Within MACE-MPA-0 (machine-learned potential), RuCu2 in Immm (remark: without LO-TO splitting) is found to have a highest-frequency Γ mode without LO–TO splitting of 201 cm⁻¹.
Within PET-OMAD-S (machine-learned potential), ordered PbHg0.5Zn0.5Te2 in Pmm2 (remark: doubtful: it relaxed to a cell whose proportions differ from the given one's by over 8%; without LO-TO splitting) is found to have a highest-frequency Γ mode without LO–TO splitting of 169 cm⁻¹.
wurtzite zinc(II) sulfide (+2.25% uniaxial deformation along [1-100]) was studied in hybrid DFT (HSE06), where its computed energy gap equals 3.21 eV. Experimentally, unstrained ZnS (P63mc) has a band gap of 3.87 eV.
CGe2Pb2Si3 in C2 was studied in TPSS, where its average DOS within approximately ±0.4 eV of the Fermi level equals 0.116 states/eV per atom.
tetradymite-type Bi2Te2Se (shear strain of +5.4% between the [11-20] and [1-100] directions) was studied in GFN1-xTB (tight binding), where its lowest zone-center optical phonon frequency (negative if imaginary) equals 41.29 cm⁻¹.
Within WC, zinc-blende gallium(III) nitride in F-43m (+0.75% uniaxial deformation along [111]) is found to have a total energy per atom referenced to zero strain of 0.717 meV/atom and an applied uniaxial stress (σ > 0 for tension) of 2.682 GPa.
Within DFT (r2SCAN), Zr2InN in P6_3/mmc (biaxial ε∥ = +0.75%, (0001) plane) is found to have a relative change in the (0001) interplanar spacing of -0.621 %.
MgZn2SbS4 in I-42m was studied in DFT-PBEsol, where its average DOS within approximately ±0.2 eV of the Fermi level equals 0.703 states/eV per atom.